Simulation summary

- CaInAlF6 (P312): vdW-DF-C09 (remark: doubtful) mean electron mass 0.86 m_e
- Mg2Ni8ZnAu (P-4m2): PBEsol energy of formation -0.14 eV/atom
- PtSSe (P3m1), -1.5% isotropic strain within the (0001) plane: r²SCAN+rVV10 energy relative to the unstrained cell 5.270 meV/atom, mean in-plane stress, positive in tension -2.813 GPa
- Sr2BiI (R-3m): rev-vdW-DF2 bulk modulus 22 GPa
- Mg7Se5Te2 (R3m), +1% axial strain in the [11-20] direction: r2SCAN mean electron mass 0.22 m_e
- CrCu5 (C2/m): optB88-vdW energy of formation 0.15 eV/atom
- MoCo4Pt (F-43m): LDA volume 11.3 Å³/atom
- Ir3AgCu2 (P3m1), lattice parameters set to Co3AgCu2 values: r2SCAN density of states within about 0.2 eV of the Fermi level 0.667 states/eV per atom
- HfZrMo4O16 (C2), -0.5% isotropic strain within the (001) plane: r2SCAN (remark: doubtful) hole mass (harmonic mean over directions) 2.049 m_e
- Cu3SbSe4 (I-42m), -2.25% biaxial strain in the (110) plane: PBEsol volume 21.7 Å³/atom; vs experimental value: unstrained Cu3SbSe4 (I-42m): volume 22.59 Å³/atom (diffraction)
- AlGaO3 (C2/c): r2SCAN energy of formation -2.74 eV/atom
- CsLaS2 (R-3m), +1.6% isotropic strain within the (11-20) plane: TASK (remark: doubtful) mean electron mass 0.77 m_e